WC-type TaAs; DFT (r2SCAN); intrinsic resistivity at 300 K 23.3 μΩ-cm [experimental value: TaAs (I41md): resistivity = 35 μΩ cm (single crystal, 300 K)]
tetragonal CsK5O2I2 in P4/mmm, No. 123; r2SCAN+rVV10; ε(0) 10.6
rhombohedral intermetallic NaPd in R-3m, No. 166; DFT (r2SCAN); magnetization M 0.00 μ_B/atom
BaIrPtAs2 in I-4m2; DFT (r2SCAN); magnetization M 0.00 μ_B/atom
tetragonal LiBO2; DFT (PBEsol); calculated bandgap energy 7.16 eV [experimental value: LiBO2 (P21/c): optical gap = 7.56 eV (vacuum-UV transmission cutoff)]
tetragonal Ta2CN2 in P-4m2, No. 115; DFT (r2SCAN); atomic volume 10.6 A^3/atom
orthorhombic NaDyTi2O6 (sodium dysprosium titanium oxide) in Pmn2_1, No. 31; DFT (r2SCAN); enthalpy of formation -3.33 eV per atom
cubic SrCl2; r2SCAN+rVV10; enthalpy of formation -2.92 eV per atom [experimental value: formation enthalpy = -198.1 kcal/mol (single crystal, 298 K)]
rhombohedral ZnZr2N3 (zinc zirconium nitride) in R3m, No. 160; r2SCAN+rVV10; enthalpy of formation -1.42 eV per atom
CaCu2P2 in I4/mmm; DFT (r2SCAN); theoretical density 4.90 g/cm3; decomposition energy ΔEd (compound minus competing phases) 20 meV atom⁻¹; cohesive energy (E_coh) 3.98 eV per atom; electronic DOS g(EF) 0.25 per eV per atom
rhombohedral CaAl2Te4 (calcium aluminum telluride) in R-3m, No. 166, element: Te; r2SCAN, with a core hole; mean EB(Te 3d5/2) with the core hole included 572.72 eV; span of 3d5/2 XPS binding energies over all tellurium sites 1.32 eV
ScZrP2 in R-3m; DFT (r2SCAN); ρph(300 K) along the best-conducting direction (r2SCAN) 18.84 μΩ-cm; maximum-to-minimum directional resistivity ratio from the r²SCAN functional 1.06; phonon-limited resistivity at 77 K from the Ziman formula (r2SCAN) 2.25 μΩ-cm; phonon-limited (1/ρ)(dρ/dT) at T = 300 K from r2SCAN 0.39 % per K; τ_Drude(300 K) 9.0 fs; plasma energy ħω_p (r2SCAN) 5.32 eV
Sc2MgOs in P4/mmm; DFT (r2SCAN); calculated bandgap energy 0.00 eV
tetragonal CsNa2NbSe4 (cesium sodium niobium selenide) in I-42m, No. 121; r2SCAN+rVV10; theoretical density 3.76 g/cm3; decomposition energy ΔEd (compound minus competing phases) 30 meV atom⁻¹; cohesive energy (E_coh) 3.78 eV per atom
triclinic Cs2Na3(CN2)2(N3) in P1, No. 1; DFT (r2SCAN); enthalpy of formation -0.42 eV per atom
trigonal CdGa2Ge2Te2Cl2 in P-3m1, No. 164; r2SCAN+D4; calculated Kane energy at the minimum direct band gap 1.93 eV; calculated absorption onset relative to the band gap 0.10 eV
SbCl4F in I-4; hybrid DFT (HSE06); calculated bandgap energy 2.80 eV
Li2AuGa in F-43m; DFT (r2SCAN); spin polarization P of the electric current (P < 0 for minority spin) 0.0 %; min. plasma freq. over all directions 7.87 eV; maximum plasma frequency over all directions 7.87 eV; ρλ product 8.9 10⁻¹⁶ Ω m²; product of bulk resistivity and mean free path along the most favourable axis 8.9 10⁻¹⁶ Ω m²; worst-axis ρλ product 8.9 10⁻¹⁶ Ω m²
rhombohedral Rb2Ge2O3 in R-3m, No. 166; hybrid DFT (HSE06); calculated Eg^dir 2.15 eV; theoretical density 4.12 g/cm3
LaO in P4/nmm; DFT (r2SCAN); intrinsic resistivity at 300 K 32.0 μΩ-cm [experimental value: LaO (NaCl type, Fm-3m): resistivity = 270 μΩ cm (300 K)]
orthorhombic TaO2I in Cmcm, No. 63; DFT (r2SCAN); optical dielectric constant 5.52
rhombohedral La2GeCl2 in R-3m, No. 166; r2SCAN+D4; magnetization M 0.00 μ_B/atom
orthorhombic In2PO2N in Cmc2_1, No. 36; r2SCAN with independent particles and HSE06's gap, at long wavelengths; static birefringence Δn (IPA) 0.192; index of refraction n(λ → ∞) at the independent-particle level 2.60
cubic intermetallic LiRuAl2 in Fm-3m, No. 225; r2SCAN, from the optical spectrum; plasma frequency of the conduction electrons 6.59 eV